Calculated properties

Compound & Space group & Case & experimental value & Method & Remark & Result \\
\hline
TiZr$_4$ & I4/m & - & - & PET-OMat-S (machine-learned potential) & - & lowest optical phonon at the zone centre (negative if imaginary) 88.18 cm⁻¹ \\
TiPt4Al & Cmmm & - & - & EAM (force field) & doubtful: it relaxed to a cell whose proportions differ from the given one's by over 8% & lowest optical phonon at the zone centre (negative if imaginary) 80.14 cm⁻¹ \\
SrMg$_7$O$_8$ & P3m1 & - & - & r²SCAN+D3(BJ) & - & lowest optical phonon at the zone centre (negative if imaginary) 106.1 cm⁻¹; mean electronic relative permittivity 2.938; long-wavelength refractive index (mean over directions) 1.714; birefringence (extraordinary less ordinary index) 0.003 \\
CaLaRu$_2$Sn$_2$ & P4mm & +4.5% biaxial strain in the (001) plane, other dimensions held & - & MACE-MPA-0 (machine-learned potential) & - & lowest optical phonon at the zone centre (negative if imaginary) 61.20 cm⁻¹ \\
stannite Ag$_2$CdSnSe$_4$ & - & - & - & r²SCAN & - & lowest optical phonon at the zone centre (negative if imaginary) 27.39 cm⁻¹; mean lattice thermal conductivity at 300 K 0.717 W/(m K); lattice thermal conductivity across the c axis at 300 K 0.774 W/(m K); lattice thermal conductivity along the c axis at 300 K 0.603 W/(m K); mean lattice thermal conductivity at 300 K with a single isotope of each element 0.719 W/(m K) \\
AuZn$_5$ & P$\bar{6}$2m & -1.5% biaxial strain in the (0001) plane, other dimensions held & - & r²SCAN & - & lowest optical phonon at the zone centre (negative if imaginary) 89.13 cm⁻¹ \\
zinc-blende AlAs & F-43m & +3% shear strain between [001] and [110] & unstrained AlAs (F-43m): thermal conductivity = 91 W/(m K) (300 K, handbook value) & PBEsol & - & lowest optical phonon at the zone centre (negative if imaginary) 349.5 cm⁻¹; mean lattice thermal conductivity at 300 K 72.59 W/(m K); mean lattice thermal conductivity at 300 K with a single isotope of each element 72.59 W/(m K) \\
Ca$_2$LaTaO$_6$ & R$\bar{3}$ & on the lattice of Sr2LaTaO6 & - & GAM & - & lowest optical phonon at the zone centre (negative if imaginary) 80.87 cm⁻¹; mean electronic relative permittivity 4.359; long-wavelength refractive index (mean over directions) 2.088; birefringence (extraordinary less ordinary index) -0.004 \\
Zr$_4$PdAu & Cmmm & - & - & SevenNet-l3i5 (machine-learned potential) & - & lowest optical phonon at the zone centre (negative if imaginary) 58.63 cm⁻¹ \\
TaS$_2$ & R$\bar{3}$m & -2.4% uniaxial strain along [1-100], other dimensions held & - & rVV10 & - & lowest optical phonon at the zone centre (negative if imaginary) 207.7 cm⁻¹ \\
Pb$_4$SiGe$_5$ & Cm & - & - & r²SCAN & - & lowest optical phonon at the zone centre (negative if imaginary) 32.02 cm⁻¹ \\
SnSe & P3m1 & - & - & LDA & doubtful: it relaxed to a cell whose proportions differ from the given one's by over 8% & lowest optical phonon at the zone centre (negative if imaginary) 136.2 cm⁻¹ \\
CuSnBi & P6$_3$mc & at 4 GPa & - & HSE06 & doubtful: it relaxed to a cell whose proportions differ from the given one's by over 8% & lowest optical phonon at the zone centre (negative if imaginary) 43.03 cm⁻¹ \\
LaZnAl3 & I-4m2 & - & - & PBEsol & - & lowest optical phonon at the zone centre (negative if imaginary) 67.32 cm⁻¹; resistivity from phonons at 300 K (in the basal plane) 25.06 μΩ cm; resistivity from phonons at 300 K (along c) 27.46 μΩ cm; electron-phonon coupling constant λ 0.269; electrons' mean free path at 300 K 10.26 nm \\
Cu$_2$SiO$_3$ & Cmc2$_1$ & - & - & PET-OMAD-S (machine-learned potential) & doubtful & lowest optical phonon at the zone centre (negative if imaginary) 30.61 cm⁻¹ \\
Nb4Cu & Fmmm & on the lattice of Nb4Au & - & PET-OMAD-S (machine-learned potential) & - & lowest optical phonon at the zone centre (negative if imaginary) 56.80 cm⁻¹ \\